First-principles data

formula; symmetry; system; method; remark; result; expt.
cubic LuCo; Pm-3m; -; SCAN; -; largest spin moment on one atom 1.167 μB; -
rhombohedral LaAlO3; -; -; DFT (r2SCAN); doubtful: the cell is unstable against strain in DFT; bulk modulus 202 GPa; bulk modulus 195.8 GPa (average of Carpenter et al.'s measured elastic constants)
cubic YGaBr6; Fm-3m; -; WC; -; computed band gap 0.79 eV; -
orthorhombic AgHgSI; Pmma; biaxial ε_∥ = +1.6%, (001) plane; DFT (r2SCAN); -; mean electron effective mass 0.26 m_e; -
rhombohedral GaCuS2; R-3m; -; revTPSS; -; hole mass (harmonic mean over directions) 0.642 m_e; GaCuS2 (phase not stated): hole mass 0.69 m_e (average)
cubic NaAu3VTe4; P-43m; -; DFT (PBEsol); -; formation energy -0.17 eV/atom; -
cubic Sc5AgS8; F-43m; -; SCAN+rVV10; doubtful: it includes the strain energy of another functional's geometry; formation energy -2.00 eV/atom; -
Mn5Ni; P63/mmc; -; DFT (PBEsol); -; "density 8.284 g/cm³; mean distance to the nearest neighbour 2.343 Å; lattice constant a 4.501 Å; lattice constant c 7.619 Å; mean distance from the Mn site to its first shell of neighbours 2.579 Å"; -
RbIn2TiCl6; R3; +0.75% biaxial strain in the (0001) plane; AM05; -; computed band gap 0.00 eV; -
tetragonal Cs2CrOBr5; I4mm; -; DFT (PBEsol); -; formation energy -1.42 eV/atom; -
1T-HfS2; P-3m1; -; r²SCAN+D3(BJ); -; hole mass (harmonic mean over directions) 0.783 m_e; -
As4Se5; P21/m; -; HSE12s; -; computed band gap 2.10 eV; -